Computed values

Compound  Symmetry  System  experiment  Functional  Remark  Result
Se (selenium)  P3121  point defect V_Se^0, vs. pure elements, 27 atoms/cell  -  PBE+D3(BJ)  -  E_f 1.30 eV
Ge2 S1 Se1  Pmn21  point defect S_Se^0, +2.4% biaxial epitaxial strain on (010) (ordered-phase indexing), 32-atom simulation cell  undoped Ge2 S1 Se1 (alloy, Pnma): band gap = 1.38 eV (polarised absorption and photoreflectance)  r2SCAN  -  calculated largest eigenvalue gap in the neighborhood of the Fermi level 1.428 eV; calculated ε(lowest unoccupied) − ε(highest occupied) 1.428 eV
S4 Ta1 W1  -  point defect Cl_S (next to 1 Ta and 2 W) in a sheet, 12.5% Cl-doped  -  PBE  -  near-Fermi-level density of states (DOS, window half-width ≈ 0.4 eV) 0.266 states/eV per atom
wurtzite boron nitride  -  (11-20) slab, 5.1 Å thick film  BN (cubic, F-43m): electron affinity = -0.3 eV  HSE03  -  electron affinity (EA) 2.21 eV
Al4 As4 Ga3 Sb3  Cm  -  -  PBEsol  -  calculated largest eigenvalue gap in the neighborhood of the Fermi level 0.433 eV; calculated ε(lowest unoccupied) − ε(highest occupied) 0.433 eV
Cd3 Se1 Te3 Zn1  R3m  -  -  PET-OMAD-S (machine-learned potential)  -  G_Hill 15.71 GPa; Hill-averaged Young's modulus 42.13 GPa; highest Gamma-point phonon wavenumber of the calculated cell 182.4 cm^-1; ΔE_mix vs. P-43m Cd3ZnTe4 and P-43m Cd3ZnSe4 11.21 meV per atom; Voigt-Reuss-Hill Poisson ratio ν_VRH 0.341; isotropic aggregate VP 3.354 km s⁻¹
ZrO2  C2/m  neutral O vacancy (site 2 of 4), 36-atom cell  undoped ZrO2 (phase not stated): band gap = 5.8 eV (indirect)  PBE  -  calculated largest eigenvalue gap in the neighborhood of the Fermi level 3.188 eV; calculated ε(lowest unoccupied) − ε(highest occupied) 1.103 eV
CuZnCdScS4  I-4  -  -  PET-OMat-S+D3(BJ) (machine-learned potential)  -  bulk modulus B0 73 GPa
Pb4 Pt1  P4/nbm  -  -  PET-OMat-S (machine-learned potential)  -  E_f -0.14 eV per atom
InGaSe2  -  Pb substituting for In in a sheet, 1 in 8  -  r2SCAN+rVV10  doubtful  ionisation energy 4.96 eV
Ga3Al3As5Sb  P3m1  -  -  r2SCAN  -  calculated ε(lowest unoccupied) − ε(highest occupied) 0.129 eV
CoNiB2  C2/m  (100) surface, 3.6 Å film  -  PET-OMAD-S (machine-learned potential)  -  surface energy σ 2.45 J/m^2
geversite (platinum diantimonide)  -  point defect Cu_Pt, 1/8 substitution  -  PBEsol  -  near-Fermi-level density of states (DOS, window half-width ≈ 0.4 eV) 0.258 states/eV per atom
TaTe2 (tantalum ditelluride)  R-3m  two-dimensional (2D) nanosheet, 3-layer stack  -  PBE+D3(BJ)  -  cleavage energy 0.62 J/m^2
wurtzite InN  P63mc  O substituting for N, 1 in 18  -  r2SCAN+D3(BJ)-ATM  doubtful: it includes the strain energy of another functional's geometry  substitutional energy -2.46 eV
RuNiGe2  P21  -  -  PBE  doubtful: it includes the strain energy of another functional's geometry  E_f -0.26 eV per atom
Li2 N2 Sn1  P-3m1  (10-11) slab, 5.1 Å thick film  -  PBE  -  surface energy σ 0.71 J/m^2
PbS (lead(II) sulfide)  -  (110) slab, roughly 8 Å in thickness, outermost Pb sites occupied by Ge  -  HSE06  -  calculated VBM–CBM gap 1.47 eV
NiAs-type PtSn  -  (10-10) slab, 7.1 Å thick film  -  r2SCAN  -  near-Fermi-level density of states (DOS, window half-width ≈ 0.2 eV) 0.458 states/eV per atom
NaSbO2 (sodium antimonite)  C2/c  point defect V_Sb^0, vs. pure elements, 32 atoms/cell  -  PBEsol  doubtful: a reported test of magnetic order or of stability may not show what is said of it  E_f 2.32 eV
HfGeO4 (hafnium germanate)  C2/c  point defect Ge_Hf^0, 24-atom host supercell  -  r2SCAN  -  average outward relaxation of the first-neighbor shell around the defect -0.035 Å; largest displacement magnitude among host-lattice atoms 0.199 Å
KIn2Ga  F-43m  -  -  RPBE  -  E_f 0.04 eV per atom
CoAl (cobalt aluminide)  C2/m  point defect Al_Co^0, supercell of 36 atoms, under aluminum-rich conditions  -  r2SCAN  doubtful: it includes the strain energy of another functional's geometry  E_f -0.24 eV
2H-MoS2  P63/mmc  -  -  r2SCAN  -  calculated largest eigenvalue gap in the neighborhood of the Fermi level 0.989 eV; calculated ε(lowest unoccupied) − ε(highest occupied) 0.989 eV
Co1 Ni1 Si4  R-3m  point defect Ni_Si^0 (10-fold site), 24-atom host supercell  -  PBEsol  -  near-Fermi-level density of states (DOS, window half-width ≈ 0.4 eV) 0.349 states/eV per atom
Mo1 S3 Se1 W1  Cm  -  -  HSE06@PBE  -  calculated minimum direct band gap 2.167 eV
ZrTiN2I2  Pmm2  sheet, 1 layer  -  PBE+D3(BJ)  doubtful  ionisation energy 5.49 eV
InSe  R3m  sheet, 1 layer  -  HSE06@PBE  -  ionisation energy 6.45 eV
Se2 Te2 Ti1 Zr1  Pm  point defect As_Se (next to 2 Ti and 1 Zr), 1/8 substitution  -  rev-vdW-DF2  -  near-Fermi-level density of states (DOS, window half-width ≈ 0.4 eV) 0.359 states/eV per atom
alpha-germanium selenide  -  two-dimensional (2D) nanosheet, 2-layer stack  -  LDA  -  CBM effective mass 0.16 m_e
Al4 As3 In4 P4 Sb1  Cm  -  -  PBEsol  -  average volume per atom 24.8 A^3/atom
Cs1 O6 Os2  I41/amd  point defect V_Cs^0, 36-atom host supercell  -  PBE  -  near-Fermi-level density of states (DOS, window half-width ≈ 0.4 eV) 0.655 states/eV per atom